Simulation summary

[OFR2] tetragonal LuAg₂ (space group I4/mmm): lattice parameter a = 3.606 Å, c-axis lattice parameter = 9.035 Å; vs expt.: a = 3.628, c = 9.113 Å (MoSi2 type)
[optB88-vdW] double perovskite barium zinc tungstate: E_form = -2.75 eV atom⁻¹
[r2SCAN+rVV10] CuMnO2 (space group C2/m): E_form = -1.55 eV atom⁻¹
[revPBE] hexagonal close-packed lutetium: P-wave velocity = 2.94 km s⁻¹, shear sound velocity = 1.76 km s⁻¹, θD = 186 K; vs expt.: longitudinal speed of sound 2.765 km/s (293 K), transverse speed of sound 1.574 km/s (293 K), Debye temperature 183 K (calorimetric, limit T to 0 K)
[r2SCANh] Co3Al2Si3O12 (space group Ia-3d): lattice parameter a = 11.414 Å; vs expt.: a = 11.46 Å (diffraction)
[MS2] β-CdTeO3 (space group Pnma): E_form = -1.16 eV atom⁻¹; vs expt.: CdTeO3 (amorphous): formation enthalpy -618 kJ/mol
[PBE+D3] orthorhombic Ba₂InSbSe₅ (space group Cmc2₁): volume = 29.5 Å3/atom; vs expt.: volume 29.56 Å³/atom (153 K, diffraction)
[DFT (PBE)] CrB-type yttrium monosilicide: lattice parameter a = 4.281 Å, cell length b = 10.561 Å, c-axis lattice parameter = 3.840 Å; vs expt.: a = 4.25, c = 3.83 Å (on the paper's own axes)
[RPBE] tetragonal Cr₅B₃ (space group I4/mcm): E_form = -0.40 eV atom⁻¹; vs expt.: formation enthalpy -248.9 kJ/mol (tetragonal, 298 K)
[AM05] atokite (Pd₃Sn): volume = 15.6 Å3/atom; vs expt.: volume 15.71 Å³/atom (diffraction)
[HSEsol] orthorhombic YAu₃ (space group Pmmn): E_form = -0.73 eV atom⁻¹
[vdW-DF3-opt2] sulvanite-type copper niobium sulfide: E_form = -0.62 eV atom⁻¹
[MS2] monoclinic gallium(III) selenide: calculated bandgap energy = 1.57 eV; vs expt.: band gap 2.04 eV (β, 77 K, indirect, electroabsorption)
[r2SCAN0] hexagonal La₅Ge₃ (space group P6₃/mcm): volume = 30.8 Å3/atom
[BLYP] rock-salt YN (space group Fm-3m): calculated smallest direct band-gap energy Eg,dir = 0.80 eV; vs expt.: smallest direct gap 1.45 eV (powder, optical absorption edge)
[optB86b-vdW] cadmoselite (cadmium selenide): isotropic shear modulus = 13.2 GPa, Young's modulus of a randomly oriented polycrystal = 36.2 GPa, aggregate Poisson's ratio = 0.376, elastic stiffness c11 = 67.3 GPa, elastic stiffness c12 = 42.6 GPa, elastic stiffness c13 = 35.8 GPa; vs expt.: shear modulus 15.3 GPa, Young's modulus 42 GPa, Poisson's ratio 0.38 (polycrystal, 295 K, from pulse-echo speeds of sound), C11 74.1 GPa, C12 46.1 GPa (wurtzite), C13 39.3 GPa (single crystal, 298 K)
[r2SCAN+rVV10] chalcopyrite zinc silicon arsenide: calculated bandgap energy = 1.36 eV; vs expt.: band gap 1.7 eV (chalcopyrite, 298 K)
[LAK] K3B6O10Br (space group R3m): calculated bandgap energy = 5.85 eV
[DFT-LDA] monoclinic Li₂WO₃(TeO₃) (space group P2₁/c): calculated smallest direct band-gap energy Eg,dir = 3.37 eV
[r2SCAN+rVV10, corrected for spin-orbit coupling] KIn(TeO3)2 (space group Pnma): calculated bandgap energy = 3.15 eV
[rVV10] monoclinic iodine monochloride (ICl) (space group P2₁/c): E_form = -0.26 eV atom⁻¹; vs expt.: formation enthalpy -8.4 kcal/mol (298 K)
[vdW-DF3-opt2] delta-erbium(III) sulfide: E_form = -2.19 eV atom⁻¹
[HSEsol] rhombohedral RbTbSe₂ (space group R3̄m) (remark: 4f levels left out): calculated smallest direct band-gap energy Eg,dir = 3.42 eV
[HSE06 with spin-orbit coupling] RbCuZrS3 (space group Cmcm), on the r2SCAN structure: calculated bandgap energy = 1.50 eV; vs expt.: band gap 1.44 eV (diffuse reflectance)
[BLYP] trigonal Rb₃Sb₂Br₉ (space group P3̄m1): E_form = -1.18 eV atom⁻¹
[r2SCAN meta-GGA] orthorhombic antimony selenide (space group Pnma) (remark: of the electrons alone, at long wavelengths): n = 3.60, birefringence = 1.16; vs expt.: refractive index 4.939 (at 800 nm, crystalline state, ellipsometry)
[PBE0, Reuss's bound, as under hydrostatic pressure] cattierite (cobalt disulfide): bulk elastic modulus = 75 GPa; vs expt.: bulk modulus 94 GPa (X-ray diffraction in a diamond anvil cell)
[PBE0] NiCO3 (space group R-3c): calculated bandgap energy = 6.16 eV
[LAK] ferrous metasilicate orthopyroxene: spin magnetic moment of Fe = 3.51 μ_B
[PBE+U] tetragonal ytterbium orthovanadate (YbVO₄) (space group I4₁/amd) (remark: without LO-TO splitting): maximum zone-center phonon frequency (no LO-TO splitting) = 866 cm^-1; vs expt.: highest zone-centre phonon 898 cm⁻¹ (Raman)
[PBE0] rock-salt NaF (space group Fm-3m): θD = 485 K; vs expt.: Debye temperature 492 K (cubic, single crystal)
[HSE06 hybrid DFT] orthorhombic copper germanate: clamped-ion dielectric permittivity ε(∞) = 3.17; vs expt.: electronic permittivity 3 (along y, axis labelled y in source)